Formula	Space group	Case	Functional	Result	measured
Ru₂GeSi	P2₁	+1.5% uniaxial strain along [100]	DFT (PBEsol)	volume 13.6 Å³/atom	-
Ni4Ag5Sn3	P3m1	at 1.5 GPa	DFT (PBEsol)	density of states within about 0.4 eV of the Fermi level 0.518 states/eV per atom	-
In5NAs4	R3m	-	DFT-LDA	volume 25.0 Å³/atom	-
β-gallium(II) sulfide	-	+2% biaxial strain in the (0001) plane, other dimensions held	HSE06@PBE	calculated band gap 2.00 eV	unstrained GaS (beta polytype, hexagonal, P63/mmc): band gap = 2.53 eV (300 K, photomodulated reflectance)